Computed values

Task: estimate the DFT (r2SCAN) result for cubic Fe3Sn7 (Im-3m, #229).
Answer: bulk modulus K 59 GPa

Q: What does DFT (r2SCAN) give for tetragonal ZrIn2Al (P4/mmm, #123)?
A: The number of 4d electrons per zirconium atom in filled states is 3.4, the DOS-weighted average of E − E_F over occupied Zr 4d states is -2.43 eV, the number of 5s electrons per indium atom in filled states is 1.0, the DOS-weighted average of E − E_F over occupied In 5s states is -6.50 eV, the number of 5p electrons per indium atom in filled states is 2.1 and the DOS-weighted average of E − E_F over occupied In 5p states is -4.04 eV.

Q: What does r²SCAN+rVV10 give for triclinic C12H12Br4CuN2 (P-1, #2)?
A: The V/N is 12.2 Å3/atom.
Measurements on it find a volume of 12.62 Å³/atom (120 K, diffraction).

Task: estimate the DFT (r2SCAN) result for Tb4Ir7Ge6 (Im-3m).
Answer: density of states at the Fermi level with spin-orbit coupling 0.34 per eV per atom

Q: What does DFT (r2SCAN) give for rhombohedral Zr3TiAl8 (R3m, #160)?
A: The Zr-4d N(E_F) per eV per Zr atom is 0.49, the Ti-3d N(E_F) per eV per Ti atom is 0.68 and the Al-3p N(E_F) per eV per Al atom is 0.023.

Task: estimate the DFT (r2SCAN) result for orthorhombic ScNiSi (Pnma, #62).
Answer: ρλ figure of merit along the worst transport axis 37.4 ×10⁻¹⁶ Ω m²

Task: estimate the DFT (r2SCAN) result for hexagonal LaZn2 (P6/mmm, #191).
Answer: R at λ = 450 nm 58 %, R at λ = 550 nm 63 %, R at λ = 633 nm 60 % and R at λ = 650 nm 62 %

Task: estimate the r²SCAN+rVV10 result for rhombohedral TiPtBi (R-3m, #166).
Answer: N(E_F) 0.54 per eV per atom

Task: estimate the r²SCAN+rVV10 result for triclinic C12H16B2CaO6 (P-1, #2).
Answer: C44 3.3 GPa, C55 8.3 GPa, C66 14.8 GPa, C14 1.6 GPa, C15 0.6 GPa and C16 0.9 GPa

Q: What does DFT (r2SCAN) give for rhombohedral Li7N2At (R3m, #160)?
A: The density-of-states mass of conduction electrons is 0.27 m_e, the effective density of states at the conduction band edge at room temperature is 3.5e+18 cm⁻³, the CB1–CB2 separation is 2.28 eV, the hole effective mass is 25 m_e, the hole DOS effective mass is 28 m_e and the effective density of states in the valence band at room temperature is 3.7e+21 cm⁻³.

Q: What does r²SCAN+rVV10 give for orthorhombic RbScCl4 (Pbcn, #60)?
A: The EFG V_zz (Rb) is 2.17 ×10²¹ V/m², the η_Q(Rb) is 0.90, the absolute value of the nuclear quadrupole coupling constant of rubidium is 7.01 MHz, the position of the highest-frequency peak in the rubidium NQR spectrum is 3.95 MHz, the EFG V_zz (Sc) is 1.48 ×10²¹ V/m² and the η_Q(Sc) is 0.20.

Q: What does r²SCAN+rVV10 give for rhombohedral K2TlIrBr6 (R-3, #148)?
A: The average electron effective mass is 0.59 m_e.